tetragonal ScIrNiGe2 in I-4m2, No. 119, on the lattice of ScCoNiGe2
functional: DFT-PBEsol
density of states within about 0.2 eV of the Fermi energy: 0.629 states/eV per atom

Pb3ZrTiSnO9 in Cm
functional: DFT-r2SCAN
unit-cell edge length a: 10.15 Å
b-axis lattice constant: 5.729 Å
lattice constant c: 7.086 Å
ρ_calc: 8.253 g/cm3
nearest-neighbor distance averaged over all atoms: 2.070 Å
angle between the a and c axes of the conventional cell: 91.62 degrees

V2Pt2S6TeSe in Cm
functional: DFT-HSE06
computed energy gap: 0.00 eV

rhombohedral BN, +3% shear strain between [1-100] and [11-20]
functional: AK13
electron effective mass: 0.63 m0

Ce2HfO6 in P-3m1
functional: optB86b-vdW
remark: doubtful
electron effective mass: 4.30 m0

Fe7Ni3 in C2/m, +2% uniaxial strain along [001], other dimensions held
functional: BEEF-vdW
density of states within about 0.2 eV of the Fermi energy: 0.971 states/eV per atom
DOS spin polarization near E_F: -48.55 %
largest local magnetic moment (spin contribution): 2.520 Bohr magnetons

TaMoNiAl in F-43m
functional: rMS-RPBEl
atomic volume: 14.7 Å³/atom

rhombohedral In2S2Se in R-3m, No. 166, on the lattice of Sb2S2Se
functional: DFT (LDA)
remark: doubtful: it relaxed to a cell whose proportions differ from the given one's by over 8%
B_0: 22 GPa

trigonal Ca3Mg2Li2P4 in P-3m1, No. 164
functional: PBE0
strong-absorption onset (α = 10 μm⁻¹): 3.651 eV
reflectivity R(λ = 589 nm): 21.18 %
index of refraction at 589 nm: 2.705
k (589 nm): 0.000
index of refraction at 193 nm: 2.332
k (193 nm): 1.955

triclinic C10H6Cl2N2O4 in P-1, No. 2
functional: HSE06+D3
unit-cell edge length a: 4.895 Å
b-axis lattice constant: 5.850 Å
lattice constant c: 10.49 Å
ρ_calc: 1.662 g/cm3
nearest-neighbor distance averaged over all atoms: 1.209 Å
measured: a = 4.782, b = 5.826, c = 10.702 Å (single crystal, 150 K, single-crystal X-ray diffraction, on the paper's own axes)

orthorhombic Mg3ScTe4 in Cmmm, No. 65, on the lattice of Mg3YTe4
functional: DFT-r2SCAN
density of states within about 0.2 eV of the Fermi energy: 0.573 states/eV per atom

orthorhombic La3TiO4Cl5 in Pnma, No. 62, -3% biaxial strain in the (100) plane, other dimensions held
functional: DFT-HSE06
computed direct band gap: 5.269 eV
hole conductivity effective mass (directional harmonic mean): 0.852 m0
ΔE vs. the undeformed cell: 21.09 meV per atom
average in-plane normal stress (+ tensile, − compressive): -6.317 GPa